Computed values

* pyrite-type platinum diarsenide: DFT (PBEsol) E<sub>form</sub> -0.55 eV per atom; vs measured: formation enthalpy = -175.7 kJ/mol (powder, 298 K, torsion effusion decomposition pressures)
* zinc-blende GaAs (space group F-43m): DFT (PBEsol) E<sub>form</sub> -0.32 eV per atom; vs measured: formation enthalpy = -17 kcal/mol (298 K)
* cerium monosulfide (space group Fm-3m): RPBE E<sub>form</sub> -1.98 eV per atom; vs measured: formation enthalpy = -459.4 kJ/mol (298 K)
* Ni3Si (space group Pm-3m): HSE06+D3 E<sub>form</sub> -0.51 eV per atom; vs measured: formation enthalpy = -148.5 kJ/mol (L12)
* cryolite-type potassium hexafluoroyttrate (space group P2<sub>1</sub>/c): DFT-LDA E<sub>form</sub> -3.53 eV per atom
* Ba<sub>4</sub>Ru<sub>3</sub>O<sub>10</sub> (space group Cmce): optB88-vdW E<sub>form</sub> -2.21 eV per atom
* vanadyl molybdate (space group P4/n): r2SCAN+D4 E<sub>form</sub> -2.35 eV per atom
* zincblende magnesium sulfide: BEEF-vdW E<sub>form</sub> -1.49 eV per atom; vs measured: MgS (Fm-3m): formation enthalpy = -346 kJ/mol (298.15 K)
* full-Heusler Pd<sub>2</sub>MnSn: vdW-DF-cx E<sub>form</sub> -0.39 eV per atom
* D8m Cr<sub>5</sub>Si<sub>3</sub>: MACE-MPA-0 (a learned potential that was trained on PBE), at its own relaxed structure and not DFT's E<sub>form</sub> -0.31 eV per atom; vs measured: formation enthalpy = -270 kJ/mol, or -0.35 eV/atom
* Cu3Mg(OH)6Cl2 (space group P-3m1): revPBE+D3 E<sub>form</sub> -0.97 eV per atom
* B2 RhGa: DFT (PBE) E<sub>form</sub> -0.66 eV per atom; vs measured: formation enthalpy = -146.4 kJ/mol (powder, high-temperature direct synthesis calorimetry)
* Ni<sub>2</sub>MnIn (space group Fm-3m): PET-OMat (a learned potential that was trained on PBE), at its own relaxed structure and not DFT's E<sub>form</sub> -0.09 eV per atom; vs measured: formation enthalpy = -98 kJ/mol (give or take 0.021, by direct reaction calorimetry)
* cubic lutetium oxide: r2SCAN meta-GGA E<sub>form</sub> -3.86 eV per atom; vs measured: formation enthalpy = -1896 kJ/mol (298 K)
* Re<sub>2</sub>C (space group P6<sub>3</sub>/mmc): r2SCAN+D3 E<sub>form</sub> -0.10 eV per atom
* kesterite copper zinc germanium sulfide: vdW-DF2 E<sub>form</sub> -0.53 eV per atom
* La<sub>2</sub>ZrS<sub>5</sub> (space group Pnma): DFT (PBEsol) E<sub>form</sub> -2.07 eV per atom
* PbAlO(BO<sub>3</sub>) (space group Pnma): r2SCAN+rVV10 E<sub>form</sub> -2.58 eV per atom
* NaH3Se2O6 (space group P21/c): HSEsol E<sub>form</sub> -1.10 eV per atom; vs measured: formation enthalpy = -1316.6 kJ/mol (single crystal, 298.15 K, solution/reaction calorimetry)
* potassium titanyl arsenate (space group Pna2<sub>1</sub>): HSEsol E<sub>form</sub> -2.31 eV per atom
* chalcopyrite ZnSiAs2 (space group I-42d): r2SCAN+D4 E<sub>form</sub> -0.28 eV per atom; vs measured: formation enthalpy = -92.9 kJ/mol
* Li<sub>2</sub>ZnGe (space group F-43m): DFT-LDA E<sub>form</sub> -0.38 eV per atom
* BaSO4 (space group Pnma): HSE06 hybrid DFT E<sub>form</sub> -2.35 eV per atom; vs measured: formation enthalpy = -1473.2 kJ/mol, or -2.5448 eV/atom (298 K)
* iodine monochloride (space group P2<sub>1</sub>/c): DFT-LDA E<sub>form</sub> -0.29 eV per atom; vs measured: formation enthalpy = -8.4 kcal/mol (298 K)
* La<sub>3</sub>Te<sub>4</sub> (space group I-43d): RPBE E<sub>form</sub> -1.57 eV per atom
* Y5Sn3 (space group P63/mcm): r2SCAN meta-GGA E<sub>form</sub> -0.87 eV per atom; vs measured: formation enthalpy = -582.4 kJ/mol (calorimetry)
* Tl6SI4 (space group P4/mnc): HSEsol E<sub>form</sub> -0.59 eV per atom; vs measured: formation enthalpy = -595.1 kJ/mol (298 K, EMF)
* Tl<sub>4</sub>Nb<sub>2</sub>S<sub>11</sub> (space group P-1): RPBE (remark: it relaxed far from the starting structure) E<sub>form</sub> -0.56 eV per atom
* yttrium chloride (space group C2/m): PET-OMATPES (a learned potential that was trained on r2SCAN), at its own relaxed structure and not DFT's E<sub>form</sub> -2.62 eV per atom; vs measured: formation enthalpy = -1018 kJ/mol, or -2.639 eV/atom (298.15 K, solution calorimetry in hydrochloric acid)
* hexagonal WC (space group P-6m2): r2SCAN-L E<sub>form</sub> -0.15 eV per atom; vs measured: formation enthalpy = -37.7 kJ/mol (298 K)
* orthorhombic SiS2 (space group Ibam): HSEsol E<sub>form</sub> -0.75 eV per atom; vs measured: formation enthalpy = -250.6 kJ/mol, or -0.8658 eV/atom (298 K)
* Pb<sub>4</sub>(BO<sub>3</sub>)<sub>2</sub>(SO<sub>4</sub>) (space group P2<sub>1</sub>/c): DFT (PBE) E<sub>form</sub> -1.65 eV per atom